First-principles data

Hf3Nb4N7 (space group C2/m); r2SCAN+SOC; mean atomic volume: 11.2 Å^3/atom
ordered TaSi₀.₅Ge₀.₅ (space group Pmmm, no. 47); PET-OMAD-S (machine-learned potential); mean atomic volume: 15.9 Å^3/atom
Ti₄CoCu₃ (space group I4mm, no. 107), +1.6% biaxial strain parallel to (001); SevenNet-l3i5 (machine-learned potential); mean atomic volume: 14.3 Å^3/atom
sodium peroxide (NaO) (space group Cmce, no. 64); DFT-r2SCAN; mean atomic volume: 12.9 Å^3/atom [expt.: NaO (P-62m): volume = 12.48 Å³/atom (diffraction)]
güggenite (MgCu₂O₃); DFT-r2SCAN; mean atomic volume: 9.9 Å^3/atom [expt.: volume = 9.94 Å³/atom (diffraction)]
BaAl2ZrO6 (space group R32); DFT-PBEsol; mean atomic volume: 10.7 Å^3/atom
Au₂Co₂TeO₆ (space group C2/m, no. 12), +4.5% biaxial strain parallel to (010); CHGNet 0.3.0 (machine-learned potential); mean atomic volume: 15.1 Å^3/atom
Ba₃Au₂Zn₂P₄ (space group P3̄m1, no. 164), -3% biaxial strain parallel to (0001); DFT-PBEsol; mean atomic volume: 23.0 Å^3/atom
Ni2In3 (space group P-3m1), +1.5% uniaxial strain along [11-20]; DFT-r2SCAN; mean atomic volume: 17.8 Å^3/atom [expt.: unstrained Ni2In3 (P-3m1): volume = 17.65 Å³/atom (diffraction)]
Sn₃Mg₂Se₂Te₃ (space group Immm, no. 71), +1.5% biaxial strain parallel to (001); DFT-HSE06; mean atomic volume: 28.5 Å^3/atom
SrRu₂Se₆ (space group P3̄1m, no. 162); vdW-DF-cx; mean atomic volume: 23.3 Å^3/atom
GaAlBSb₃ (space group Cm, no. 8); SevenNet-0 (machine-learned potential); mean atomic volume: 25.2 Å^3/atom
tantalum nitride (TaN) (space group P6₃/mmc, no. 194), P = 1.5 GPa; DFT-HSE06; mean atomic volume: 10.6 Å^3/atom [expt.: TaN (P63/mmc) at ambient pressure: volume = 9.89 Å³/atom (diffraction)]
MoCo₂Al (space group Fm3̄m, no. 225); EAM (force field); mean atomic volume: 13.7 Å^3/atom
TiAl3-type TaPd₃, [100] axis strained uniaxially by +1.6%; SevenNet-l3i5 (machine-learned potential); mean atomic volume: 15.7 Å^3/atom [expt.: unstrained TaPd3 (I4/mmm): volume = 15.01 Å³/atom (diffraction)]
SrAg₂F₈ (space group I422, no. 97); DFT-PBEsol; mean atomic volume: 15.9 Å^3/atom
anti-CdI2-type dititanium oxide (space group P3̄m1, no. 164), [0001] axis strained uniaxially by +0.5%; PET-OMat-S (machine-learned potential); mean atomic volume: 12.3 Å^3/atom
Gd2Co2B3C (space group P1), at 3 GPa; DFT-HSE06; mean atomic volume: 13.3 Å^3/atom
RbAu₂PSe₄ (space group I222, no. 23), +1.5% biaxial strain parallel to (001); DFT-r2SCAN; mean atomic volume: 30.2 Å^3/atom
GeSi₂C₂Sn (space group I4̄m2, no. 119); PET-OMat-S (machine-learned potential); mean atomic volume: 15.7 Å^3/atom
Ti2Ag5 (space group I4/mmm); MACE-MPA-0 (machine-learned potential); mean atomic volume: 17.8 Å^3/atom
In2Al3P5 (space group R3m), -1% biaxial strain in the (0001) plane; GFN1-xTB (tight binding); mean atomic volume: 23.1 Å^3/atom
Bi₂YS₄Cl (space group C2/m, no. 12), P = 0.5 GPa; DFT-PBEsol; mean atomic volume: 23.3 Å^3/atom
ordered In₂Se₀.₅S₀.₅ (space group R3̄m, no. 166), P = 1 GPa; DFT-HSE06; mean atomic volume: 25.9 Å^3/atom